Calculated properties

SiSn (space group Ama2) by GFN1-xTB (tight binding) -> V/N 26.7 Å³/atom
niobium pentoxide (Nb₂O₅) (space group Cmmm), +2.4% uniaxial strain along [100] by SevenNet-l3i5 (machine-learned potential) -> V/N 14.6 Å³/atom; vs experiment: unstrained Nb2O5 (C2/c): volume 11.91 Å³/atom (diffraction)
In₂GaAlO₆ (space group P6̄m2), -2% biaxial strain in the (11-20) plane by PBEsol -> length of lattice vector a 3.262 Å, length of lattice vector c 11.74 Å, density ρ 6.349 g cm⁻³, average distance from each atom to its closest neighbor 1.940 Å, shortest In–neighbor distance in the first coordination shell 2.151 Å, longest center-to-vertex distance in the In coordination polyhedron 2.181 Å
ZrNbN₂ (space group P3̄m1) by r²SCAN -> DOS near EF (about ±0.4 eV) 0.393 states/eV per atom
rubidium trisulfide (Rb₂S₃) (space group Cmc2₁) by TPSS -> hole conductivity effective mass (directional harmonic mean) 3.312 m_e
Fe₄Co₃Ni (space group Cmmm), -1.5% uniaxial strain along [010] by MEAM (force field) -> E_strain 0.501 meV atom⁻¹, uniaxial stress (tension positive) -0.938 GPa
LaPd₂Ge₂ (space group I4/mmm), at 8 GPa by SevenNet-0 (machine-learned potential) -> V/N 18.6 Å³/atom
ZrSi₂O₆ (space group C222), -4.5% biaxial strain in the (100) plane, other dimensions held by PBEsol (remark: doubtful) -> hole conductivity effective mass (directional harmonic mean) 1.701 m_e
LaY5Al2O12 (space group Cm), +3.38% shear strain between [001] and [010] by PET-MAD-S 1.6 (machine-learned potential) -> E_strain 2.698 meV atom⁻¹, shear component of the stress tensor 1.892 GPa
HgTlTe (space group Pnma) by PBEsol (remark: without LO-TO splitting) -> highest Γ-point phonon frequency 96 cm⁻¹
yttrium orthoaluminate (YAlO₃) (space group R3̄c) by r²SCAN -> E_form -3.62 eV per atom; vs experiment: YAlO3 (perovskite, Pnma): formation enthalpy -1813.4 kJ/mol (298 K)
aluminum selenide (Al₂Se₃) (space group R3), +1.5% biaxial strain in the (0001) plane by PBE0@PBE -> calculated energy gap 2.51 eV; vs experiment: unstrained Al2Se3 (α): band gap 3.1 eV
wurtzite aluminum arsenide (space group P6₃mc), +1.5% shear strain between [0001] and [11-20] by GW (G0W0@PBEsol) -> calculated lowest direct bandgap 2.510 eV; vs experiment: unstrained AlAs (zincblende, F-43m): smallest direct gap 3.02 eV (300 K, earlier measurement quoted from literature)
Sn₂ZrTiO₆ (space group Pmm2) by SevenNet-l3i5 (machine-learned potential) -> E_form -2.32 eV per atom
TlGa2Sb3 (space group I-4m2) by PET-OMat-S (machine-learned potential) (remark: without LO-TO splitting) -> highest Γ-point phonon frequency 196 cm⁻¹
TiPdSi₂ (space group Pmc2₁), -3.6% uniaxial strain along [001], other dimensions held by r²SCAN -> DOS near EF (about ±0.2 eV) 0.352 states/eV per atom, E_strain 10.11 meV atom⁻¹, uniaxial stress (tension positive) -6.520 GPa